DFT results

Q: What does r2SCAN+D3(BJ) give for montroydite (mercuric oxide) [#62] (-0.8% uniaxial strain parallel to [010])?
A: The first-shell O bond distance (max.) is 2.065 Å and the average strain perpendicular to the loading direction is 0.169 %.

Task: estimate the rVV10 result for triclinic C₃H₅N₉ [#2] ((001)-plane biaxial strain: +1.5%).
Answer: conduction-band effective mass 2.43 m_e

Q: What does rVV10 give for monoclinic C₆H₇N₃O₃ [#14]?
A: The V/N is 9 Å³/atom.
As measured, it has a volume of 8.66 Å³/atom (120 K, diffraction).

Task: estimate the hybrid DFT (HSE06) result for Ba2EuSb2 [P-3m1] (remark: doubtful: it includes the strain energy of another functional's geometry).
Answer: heat of formation -1.1 eV atom⁻¹

Q: What does MACE-MPA-0 (machine-learned potential) give for rhombohedral RbSmO₂ [#166] (-1.5% uniaxial strain parallel to [0001])?
A: The V/N is 19 Å³/atom.
Measurements on unstrained RbSmO2 (R-3m) find a volume of 18.23 Å³/atom (diffraction).

Q: What does MACE-MPA-0 (machine-learned potential) give for orthorhombic Ca₄La₄Sb₃As [#38] (remark: without LO-TO splitting)?
A: The maximum zone-center phonon frequency (no LO-TO splitting) is 170 cm^-1.

Task: estimate the MACE-MPA-0 (machine-learned potential) result for Mn5SeTe4 [I-4m2] (on the lattice of Cd5SeTe4).
Answer: arithmetic mean of the Voigt and Reuss shear moduli 16.15 GPa, Hill-averaged Young's modulus 42.13 GPa, elastic stiffness coefficient c11 60.66 GPa, elastic stiffness coefficient c12 19.04 GPa, elastic stiffness coefficient c13 28.39 GPa and elastic stiffness coefficient c33 49.56 GPa

Task: estimate the DFT (r2SCAN) result for rocksalt germanium monosulfide [#225].
Answer: mass per unit volume 4.442 g/cm3, ⟨dNN⟩ 2.695 Å, a 5.389 Å and average distance from the Ge site to its 6 nearest neighbors 2.695 Å
When GeS (amorphous) is measured, the density is 3.31 g/cm³.

Task: estimate the Stillinger-Weber (force field) result for trigonal Hg₅Se₄Te [#156] (-1.5% uniaxial strain parallel to [0001]).
Answer: V/N 29 Å³/atom

Task: estimate the DFT (LDA) result for orthorhombic IrCo₂Cu₂Al [#44].
Answer: density of states N(E) averaged over approximately EF ± 0.2 eV 1.154 states/eV per atom, spin polarization near the Fermi level -47.75 % and largest on-site spin moment 1.020 Bohr magnetons

Q: What does HSE06+D3(BJ) give for monoclinic C₆H₄Br₂O₂S [#7] ((001)-plane biaxial strain: +1%)?
A: The calculated energy gap is 4.1 eV.

Q: What does PBEsol+DMFT give for rhombohedral Ca₂TaTiO₆ [#146] (keeping the Ca₂TaPbO₆ lattice)?
A: The largest long-lived d-shell local moment in the paramagnetic state is 0.936 Bohr magnetons and the largest instantaneous d-shell magnetic moment is 1.334 Bohr magnetons.

Q: What does DFT (r2SCAN) give for orthorhombic TaRh₂ [#62]?
A: The heat of formation is -0.6 eV atom⁻¹.

Q: What does DFT (PBEsol) give for hexagonal Hf₃Sc₃CoSb₂ [#189] (remark: without LO-TO splitting)?
A: The maximum zone-center phonon frequency (no LO-TO splitting) is 226 cm^-1.

Q: What does rVV10 give for cubic Rb₂LiNF₆ [#225]?
A: The calculated energy gap is 2.6 eV.

Q: What does DFT (PBEsol) give for cubic CoNiAl₂ [#225]?
A: The heat of formation is -0.6 eV atom⁻¹.